DFT results

GGA-PBEsol gives a neutral V_S center (site 3 of 3) in a sheet of Pt2SnS3Se3 (27-atom cell) (remark: doubtful) an ionization potential of 4.95 eV.

MS2 gives the (110) surface of zinc-blende GaN [F-43m] (9.5 Å film) an ionization potential of 5.92 eV. In experiments on GaN (P63mc), the ionisation energy is 7.5 eV (p-type; sum of electron affinity and band gap).

HSE06@PBE predicts that a (001)-oriented surface of B1 SrO (7.8 Å film) has an ionization potential of 4.85 eV.

r²SCAN predicts that a (10-10)-oriented surface of wurtzite CdSe (15.2 Å film) has an ionization potential of 5.99 eV. In experiments on CdSe (P63mc), the ionisation energy is 6.62 eV (photoemission).

GGA-PBEsol predicts that a (010)-oriented surface of alpha-SnS [Pnma] (8.1 Å film) has an ionization potential of 5.12 eV. As measured, SnS (Pnma) has an ionisation energy of 4.71 eV (single crystal, 300 K, XPS).

r²SCAN predicts that the (100) surface of KLaTiO4 [P4/nmm] (3.8 Å film) has an ionization potential of 5.54 eV.

PBE0@PBE predicts that a sheet of Cd2I3Cl has an ionization potential of 7.37 eV.

HSE06@PBE predicts that a (100)-oriented surface of orthorhombic RbO [Immm] (4.2 Å film) has an ionization potential of 3.19 eV.

GGA-PBE predicts that a (11-20)-oriented surface of trigonal GaAl2As3 [P3m1] (4.0 Å film) has an ionization potential of 5.55 eV.

GGA-PBEsol gives the (110) surface of chalcopyrite CuGaSe2 [I-42d] (9.9 Å film) an ionization potential of 5.20 eV.

r²SCAN gives a sheet of SnBiSbTe4 (remark: doubtful) an ionization potential of 5.18 eV.

GGA-PBEsol predicts that a (11-20)-oriented surface of rhombohedral SnZnN2 [R3m] (10.2 Å film) has an ionization potential of 4.92 eV.